crystal, space group, case, lab value, method, remark, computed band gap E_g [eV]
Ga2PAs, P3m1, -3% biaxial strain in the (0001) plane, "unstrained Ga2PAs (alloy, F-43m): band gap 2.0 eV (300 K)", WC+SOC, -, 0.65
BaCa₂S₃, P3̄m1, on the lattice of BaSr2S3, -, GW (G0W0@PBE), -, 3.75
Ba₂ZrHfO₆, Fm3̄m, on the lattice of Ba2ZrTiO6, -, PBEsol, -, 3.50
Ba₂TiSnO₆, Amm2, -, -, PBEsol, -, 2.24
orthorhombic Ag₂Se, -, +0.75% biaxial strain in the (001) plane, unstrained Ag2Se (P212121): band gap 0.08 eV (293 K), LDA, doubtful: it relaxed to a cell whose proportions differ from the given one's by over 8%, 0.00
InAl₂P₃, Cmc2₁, -2.25% biaxial strain in the (001) plane, -, HSE06@PBE, "doubtful: the k-points may have missed a band edge, or a crossing of bands", 2.50
AlB₃As₄, P6̄m2, -, -, PBE+D3(BJ), -, 0.35
MgZn₃O₄, P4/mmm, -, "MgZn3O4 (alloy, P63mc): band gap 3.83 eV (film, optical absorption)", r2SCAN, -, 1.97
Ti₃CN₂, P3̄m1, +0.8% biaxial strain in the (0001) plane, -, PBE, -, 0.00
GeSe, -, atomically thin sheet, -, HSE06, -, 1.25
CsCl-type CsAu, Pm3̄m, -1.2% uniaxial strain along [001], unstrained CsAu (Pm-3m): band gap 2.5 eV, r2SCAN+D3(BJ), -, 1.25
InGaO₃, R3c, +2% biaxial strain in the (10-10) plane, "unstrained InGaO3 (β-Ga2O3 type, C2/m): band gap 3.3 eV (approximate)", PBE+D3(BJ), -, 1.58
GaAlN₂, P3m1, -, -, r2SCAN0, -, 4.89
Sc3AlGaN5, Imm2, +2.25% biaxial strain in the (010) plane, -, HSE06, -, 1.95
C, Fd-3m, +1% biaxial strain in the (110) plane, "unstrained C (diamond, Fd-3m): band gap 5.5 eV (298 K)", GW (G0W0@PBE), -, 5.39
CsLaS2, R-3m, +1% biaxial strain in the (0001) plane, -, HSE06@PBE, -, 3.36
Ti₂MoIrSi₄, Pm, -4.5% biaxial strain in the (001) plane, -, revPBE, -, 0.00
Ti₄Co₅Ni, P4/mmm, +1% biaxial strain in the (110) plane, -, PBE, -, 0.00
CdCl₂, P4₂/mnm, -, "CdCl2 (phase not stated): band gap 6.7 eV (35 K, approximate, onset of interband transition above exciton peak, reflectance)", PBEsol+D3(BJ), -, 2.14
KLaHf₂O₆, Amm2, -, -, PBEsol, -, 3.48
SC16 AlAs, -, -, AlAs (F-43m): band gap 2.16 eV, PBEsol, -, 0.34
HfO₂, P4₂/mnm, on the lattice of RuO2, unstrained HfO2 (phase not stated): band gap 5.68 eV (approximate value), MS2, -, 4.74
PbGeO₂, Cmc2₁, -, -, HSE06@PBE, -, 2.31
ZrHfPtSe6, R3, -, -, HSE06@PBE, -, 1.13